Simulation summary

When cubic hafnium oxide in #225 is calculated with DFT (PBE) (remark: without LO-TO splitting), the top zone-centre optical mode is 568 1/cm. As measured, HfO2 (P21/c) has a highest zone-centre phonon of 773 cm⁻¹ (Raman scattering).
We ran DFT (r2SCAN) on rutile GeO2 in P42/mnm (remark: without LO-TO splitting) and found that its top zone-centre optical mode is 851 1/cm. When it is measured, the highest zone-centre phonon is 870 cm⁻¹ (rutile, single crystal, nonpolarized backscattering Raman).
We ran MACE-MPA-0 (machine-learned potential) on Ni3Zr2Pb2O8 in #139 (remark: doubtful: it relaxed to a cell whose proportions differ from the given one's by over 8%; without LO-TO splitting) and found that its top zone-centre optical mode is 573 1/cm.
When Mg4SSe2Te in Pm is calculated with PET-OMat-S+D3(BJ) (machine-learned potential) (remark: without LO-TO splitting), the top zone-centre optical mode is 348 1/cm.
We ran PET-MAD-S 1.6+D3(BJ) (machine-learned potential) on TiZrHf2O8 in #21 (under biaxial strain of +1.5% in the (001) plane, other dimensions fixed) (remark: without LO-TO splitting) and found that its top zone-centre optical mode is 794 1/cm.
When rocksalt hafnium nitride is calculated with revPBE (remark: without LO-TO splitting), the top zone-centre optical mode is 476 1/cm.
We ran PET-OMat-S+D3(BJ) (machine-learned potential) on anatase (titanium dioxide) (uniaxial [110] strain of -1%) (remark: without LO-TO splitting) and found that its top zone-centre optical mode is 629 1/cm. As measured, unstrained TiO2 (anatase, I41/amd) has a highest zone-centre phonon of 639 cm⁻¹ (powder, Raman).
When Cd2YNbO6 in Fm-3m is calculated with DFT (r2SCAN) (remark: without LO-TO splitting), the top zone-centre optical mode is 901 1/cm.
We ran PET-MAD-S 1.6+D3(BJ) (machine-learned potential) on TaNbSb2 in Imm2 (remark: without LO-TO splitting) and found that its top zone-centre optical mode is 247 1/cm.
We ran PET-OMAD-S (machine-learned potential) on Cd2RbAsTe in #119 (remark: without LO-TO splitting) and found that its top zone-centre optical mode is 188 1/cm.
When Al2AgCuSc4 in #123 is calculated with MACE-MPA-0 (machine-learned potential) (remark: without LO-TO splitting), the top zone-centre optical mode is 264 1/cm.
When galena (PbS) in Fm-3m is calculated with DFT (LDA) (remark: without LO-TO splitting), the top zone-centre optical mode is 93 1/cm. Experimentally, PbS (Fm-3m) has a highest zone-centre phonon of 65 cm⁻¹ (at 300 K).
We ran SCC-DFTB+LJ (tight binding) on a sheet of C (remark: without LO-TO splitting) and found that its top zone-centre optical mode is 1779 1/cm.
When In2PAs in #156 is calculated with PET-OMAD-S+D3(BJ) (machine-learned potential) (remark: without LO-TO splitting), the top zone-centre optical mode is 310 1/cm.
When IrRuO4 in #65 is calculated with MACE-MPA-0 (machine-learned potential) (remark: without LO-TO splitting), the top zone-centre optical mode is 633 1/cm.
We ran DFT (PBEsol) on Ga2AlAs3 in Imm2 (-1.6% biaxial strain in the (001) plane) (remark: without LO-TO splitting) and found that its top zone-centre optical mode is 366 1/cm.
When GeSi2C3 in #119 (in the PbSi2C3 lattice) is calculated with DFT (PBEsol) (remark: without LO-TO splitting), the top zone-centre optical mode is 717 1/cm.
When GaInS2 in #187 is calculated with PBE+D4 (remark: without LO-TO splitting), the top zone-centre optical mode is 349 1/cm.
We ran rigid-ion Morse (force field) on Mg4SnSiO8 in F-43m (remark: without LO-TO splitting) and found that its top zone-centre optical mode is 894 1/cm.
When TaKO2S in #99 is calculated with PET-OMat-S (machine-learned potential) (remark: without LO-TO splitting), the top zone-centre optical mode is 530 1/cm.
We ran DFT (LDA) on rocksalt lithium chloride in #225 (+4.5% biaxial strain parallel to (110)) (remark: without LO-TO splitting) and found that its top zone-centre optical mode is 209 1/cm. Experiment gives LiCl (Fm-3m) a highest zone-centre phonon of 201 cm⁻¹ (film, far-infrared transmission).
We ran MACE-MPA-0+D3(BJ) (machine-learned potential) on VTaLi2O6 in #148 (remark: without LO-TO splitting) and found that its top zone-centre optical mode is 858 1/cm.
When GeSi5N8 in #82 (pressure: 12 GPa) is calculated with DFT (PBEsol) (remark: without LO-TO splitting), the top zone-centre optical mode is 989 1/cm.
When Nb4CS3 in #156 is calculated with PET-MAD-S 1.6 (machine-learned potential) (remark: without LO-TO splitting), the top zone-centre optical mode is 609 1/cm.
We ran DFT (PBEsol) on B1 titanium carbide (pressure: 7.5 GPa) (remark: without LO-TO splitting) and found that its top zone-centre optical mode is 568 1/cm.
We ran DFT (r2SCAN) on Ga2Y in #191 (uniaxial [0001] strain of +3%) (remark: doubtful: differences from other cells or methods may come from unequal k-meshes, smearings or other settings; without LO-TO splitting) and found that its top zone-centre optical mode is 276 1/cm.
When PdRb2C2 in #164 is calculated with DFT (PBEsol) (remark: without LO-TO splitting), the top zone-centre optical mode is 1823 1/cm. Measurements on it find a highest zone-centre phonon of 1842 cm⁻¹ (powder, Raman).
We ran DFT (PBE) on CaSr2O3 in #164 (remark: without LO-TO splitting) and found that its top zone-centre optical mode is 454 1/cm.
We ran MACE-MPA-0 (machine-learned potential) on Cu2O in Pn-3m (+4.5% uniaxial strain along [110]) (remark: without LO-TO splitting) and found that its top zone-centre optical mode is 594 1/cm. When unstrained Cu2O (cuprite, Pn-3m) is measured, the highest zone-centre phonon is 605 cm⁻¹ (single crystal, infrared reflectance with Kramers-Kronig transformation).
When In4GeO8 in C2/m is calculated with MACE-MPA-0 (machine-learned potential) (remark: without LO-TO splitting), the top zone-centre optical mode is 671 1/cm.
When ilmenite cadmium titanate in #148 is calculated with DFT (LDA) (remark: without LO-TO splitting), the top zone-centre optical mode is 693 1/cm. In the lab, CdTiO3 (R-3) shows a highest zone-centre phonon of 694 cm⁻¹ (powder, Raman spectroscopy).
When zincblende iron mononitride (+1.2% biaxial strain parallel to (001)) is calculated with DFT (PBEsol) (remark: without LO-TO splitting), the top zone-centre optical mode is 659 1/cm.